According to MS2, Ni3PtSi4 in Pm has a density of states within about 0.2 eV of the Fermi level of 0.264 states/eV per atom.
At the PBE level, CoPd in Pm (+6.75% shear strain between [001] and [010]) shows a density of states within about 0.2 eV of the Fermi level of 1.003 states/eV per atom, a spin polarisation near the Fermi level of -72.35 % and a largest spin moment on one atom of 1.928 μB. Experiment gives unstrained Co0.5Pd0.5 (alloy, Fm-3m) an ordered moment of 1.97 μB (for Co, magnetic diffuse neutron scattering).
At the r²SCAN level, Nb shows a density of states within about 0.2 eV of the Fermi level of 1.463 states/eV per atom and a mean Fermi velocity of 5.768 10⁵ m/s.
At the SCAN level, Heusler Ni2MnGe (P = 5 GPa) shows a density of states within about 0.2 eV of the Fermi level of 0.521 states/eV per atom, a mean Fermi velocity of 5.174 10⁵ m/s, a spin polarisation near the Fermi level of -18.36 % and a largest spin moment on one atom of 3.748 μB.
According to LDA, NiAs-type NiS has a density of states within about 0.2 eV of the Fermi level of 0.599 states/eV per atom and a mean Fermi velocity of 3.650 10⁵ m/s.
According to optB88-vdW, Ti2CN in R-3m (shear strain of +6.75% between the [0001] and [11-20] directions) has a density of states within about 0.2 eV of the Fermi level of 0.336 states/eV per atom and a mean Fermi velocity of 5.749 10⁵ m/s.
At the PBE level, InPt5As in P4/mmm shows a density of states within about 0.2 eV of the Fermi level of 0.183 states/eV per atom.
According to LDA, AlCu2Ag2 in R3m (+3.6% strain applied along the [0001] axis) (remark: doubtful: the k-mesh, or the interpolation on it, may be too coarse) has a density of states within about 0.2 eV of the Fermi level of 0.298 states/eV per atom.
According to PBEsol, ZrRuPb2O6 in I4/m (at the lattice parameters of Pb2RuTiO6) has a density of states within about 0.2 eV of the Fermi level of 0.311 states/eV per atom, a spin polarisation near the Fermi level of -61.20 % and a largest spin moment on one atom of 1.314 μB.
At the PBE level, antiperovskite AlTi3C (P = 2 GPa) shows a density of states within about 0.2 eV of the Fermi level of 0.571 states/eV per atom.
At the r²SCAN level, SnFe2PbO6 in Fm-3m shows a density of states within about 0.2 eV of the Fermi level of 0.294 states/eV per atom, a spin polarisation near the Fermi level of 17.68 % and a largest spin moment on one atom of 3.301 μB.
According to PBEsol, Al3Hg5 in C2 (remark: doubtful) has a density of states within about 0.2 eV of the Fermi level of 0.328 states/eV per atom.